Calculated properties

Q: What does r²SCAN give for Na3BiO4 (P2/c)?
A: The calculated least direct gap with spin-orbit coupling is 1.72 eV.
When it is measured, the band gap is 2.61 eV (monoclinic, powder).

Q: What does r²SCAN give for β-NaFeO2-type magnesium tin nitride?
A: The calculated least direct gap with spin-orbit coupling is 1.58 eV.
Experiment gives MgSnN2 (alloy, Fm-3m) a band gap of 2.3 eV.

Task: estimate the r²SCAN result for Cu2ZnSiTe2S2 (C2).
Answer: calculated least direct gap with spin-orbit coupling 1.04 eV

Task: estimate the r²SCAN result for La3PtGa5O14 (P321).
Answer: calculated least direct gap with spin-orbit coupling 2.79 eV

Q: What does r²SCAN give for Ag2MgSnS4 (I-4)?
A: The calculated least direct gap with spin-orbit coupling is 1.25 eV.

Task: estimate the r²SCAN result for Ba2P2TeO9 (P-1).
Answer: calculated least direct gap with spin-orbit coupling 4.14 eV

Q: What does r²SCAN give for Zn2Ta2O7 (C2/m)?
A: The calculated least direct gap with spin-orbit coupling is 4.12 eV.

Q: What does r²SCAN give for MgPdPt2O6 (Cmmm)?
A: The calculated least direct gap with spin-orbit coupling is 1.01 eV.

Task: estimate the r²SCAN result for Sr4ZnRe2O12 (R-3m).
Answer: calculated least direct gap with spin-orbit coupling 2.27 eV

Q: What does r²SCAN+rVV10 give for CaSnTe2 (P4/mmm)?
A: The calculated least direct gap with spin-orbit coupling is 0.12 eV.

Q: What does r²SCAN give for Ba3SrTa2O9 (P-3m1)?
A: The calculated least direct gap with spin-orbit coupling is 3.97 eV.

Q: What does r²SCAN+rVV10 give for AgInTeS (I2_12_12_1)?
A: The calculated least direct gap with spin-orbit coupling is 0.60 eV.

Task: estimate the r²SCAN result for AgAuAl2O4 (P-6m2).
Answer: calculated least direct gap with spin-orbit coupling 2.01 eV

Q: What does r²SCAN give for SrPdPt2O6 (Cmmm)?
A: The calculated least direct gap with spin-orbit coupling is 0.42 eV.

Task: estimate the r²SCAN result for β-silver bismuth diselenide.
Answer: calculated least direct gap with spin-orbit coupling 0.82 eV

Q: What does r²SCAN+rVV10 give for Ag2CdGeTeSe3 (Cm)?
A: The calculated least direct gap with spin-orbit coupling is 0.13 eV.